Computed values

We ran PBEsol on ScCo2Be3 (space group #191) and found that its volume is 10.8 Å3/atom.
When MgCuP (space group #62) is calculated with r2SCAN+rVV10, the density is 4.52 g/cc, the energy above the lowest-energy combination of other phases is -21 meV atom⁻¹ and the cohesive energy is 3.68 eV per atom.
When hexagonal GeSb2Te4 is calculated with r2SCAN, the high-frequency dielectric constant is 43.00.
We ran r2SCAN+rVV10 on Na2CuAs (space group #63) and found that its min ω_opt(Γ) is 99 cm⁻¹, its ω_max(Γ) with LO–TO splitting is 309 cm⁻¹ and its mean polar phonon frequency is 137 cm⁻¹.
We ran PBEsol on MoMn2B4 (space group #71) and found that its ρel-ph (T = 300 K, lowest-resistivity direction) is 11.41 μΩ cm, its average phonon-limited current spin polarization is 33 %, its magnitude of the mean phonon-limited current spin polarization is 33 % and its maximum spin polarization of the phonon-limited current over all directions is 46 %.
We ran r2SCAN+rVV10 on ordered Zr0.5Ti0.5Te2 (space group #164) and found that its density is 6.20 g/cc, its energy above the lowest-energy combination of other phases is 11 meV atom⁻¹, its cohesive energy is 4.42 eV per atom and its DOS(EF) is 0.34 per eV per atom.
We ran r2SCAN+rVV10 on PbTa2Te4 (space group #166) and found that its net spin moment is 0.00 μB/atom.
We ran r2SCAN+rVV10 on KB2PO6 (space group Cc) (remark: without LO-TO splitting) and found that its ω_max(Γ) is 1464 cm⁻¹.
We ran r2SCAN on BaRu2Sn2 (space group #70) and found that its volume is 25.2 Å3/atom.
When Li2Zr(CN2)3 (space group #167) is calculated with r2SCAN+D4, the density is 2.73 g/cc and the energy above the lowest-energy combination of other phases is -3 meV atom⁻¹.
When La4MgO6Te (space group #123) is calculated with r2SCAN, the electron effective mass m* is 1.81 m_e.
We ran r2SCAN+rVV10 on K5Bi4 (space group #12) and found that its volume is 41.4 Å3/atom.
When La2Ga2I (space group P63/mmc) is calculated with linear response in PBEsol, the λe-ph is 0.26.
In the lab, PbClF (P4/nmm) shows a band gap of 5.2 eV (single crystal, reflection spectroscopy). When PbClF (space group #189) is calculated with HSE06, the calculated lowest direct bandgap is 4.30 eV.
When AgSb5Te4 (space group #166) is calculated with r2SCAN+rVV10, from the optical spectrum, the plasma frequency of the conduction electrons is 4.41 eV.
When SrCu (space group #194) is calculated with r2SCAN, for the best-conducting or the mean polarisation, the first plasmon energy Ep (best-conducting or mean polarisation) is 5.65 eV.
When NaCaLaF6 (space group #143) is calculated with DD-r2SCANH with spin-orbit coupling, the calculated energy gap is 12.75 eV.
We ran r2SCAN on CsYP2O7 (space group #14) and found that its net spin moment is 0.00 μB/atom.
As measured, BaY2Si3O10 (P21/m) has a volume of 13.51 Å³/atom (293 K, diffraction). We ran r2SCAN on BaY2Si3O10 (space group #11) and found that its volume is 13.6 Å3/atom.
In experiments on Li2ZrF6 (P-31m), the volume is 11.09 Å³/atom (diffraction). When Li2ZrF6 (space group #162) is calculated with r2SCAN+rVV10, the volume is 10.8 Å3/atom.
When PbAlI5 (space group #85) is calculated with r2SCAN+rVV10, the electron density-of-states effective mass is 2.41 m_e, the smallest principal value of the conduction-band effective mass tensor is 0.09 m_e, the electron effective mass in the heaviest direction is 6.18 m_e, the energy separation to the next conduction band at the CBM is 0.06 eV, the hole DOS mass is 2.17 m_e and the lowest hole effective mass in any crystal direction is 0.16 m_e.
We ran r2SCAN on Cu2ZnSiSe4 (space group #121) and found that its formation energy per atom is -0.49 eV per atom.
We ran r2SCAN+rVV10 on ordered GeI0.5Cl1.5 (space group #6) and found that its volume is 29.2 Å3/atom.
As measured, Ba4Bi3 (I-43d) has a volume of 41.94 Å³/atom (diffraction). When Ba4Bi3 (space group #220) is calculated with PBEsol, at 300 K with vibrations, the V(300 K) from PBEsol including phonons is 41.91 Å3/atom.
When Sc3Mg (space group #194) is calculated with r2SCAN, the calculated energy gap is 0.00 eV.
When Lu2Ni3B6 (space group #65) is calculated with PET-OMat, quasi-harmonic to first order, on a structure that the potential relaxed and DFT didn't, the axial thermal expansivity (1/c)(dc/dT) at room temperature from an ML potential is 14.0 ppm/K.
When YPt2Al2 (space group #139) is calculated with PBE, the formation energy per atom is -1.12 eV per atom.
We ran Boltzmann equation in PET-MAD, on a structure that the potential relaxed and DFT didn't on RuP2S2 (space group #64) (temperature: 300) and found that its ratio of coherences' conductivity κC to total lattice thermal conductivity at room temperature (Boltzmann equation, machine-learned force field) is 1 %, its relative weight of the four-phonon channel in the scattering of phonons that carry heat, from MLIP-based Boltzmann transport at room temperature is 2 % and its Λ at κ_cum/κL = 0.5 (MLP-based phonon BTE, 300 K) is 75.5 nm.
When NaCaP (space group #129) is calculated with PBEsol, with polar phonons by Feynman's polaron, the electron large-polaron effective mass is 0.370 m_e.
We ran r2SCAN, of the electrons alone, at long wavelengths on Y2CI2 (space group R-3m) and found that its index of refraction is 2.779 and its birefringence magnitude is 0.605.
We ran the Wannier-Mott model (on r2SCAN's masses and permittivity) on CsPbIBr2 (space group #74) and found that its effective Bohr radius of the Mott-Wannier exciton is 18.1 Å and its Wannier–Mott exciton Rydberg energy Ry* is 0.090 eV.
We ran r2SCAN+U on Ni3UO6 (space group #146) and found that its volume is 11.1 Å3/atom.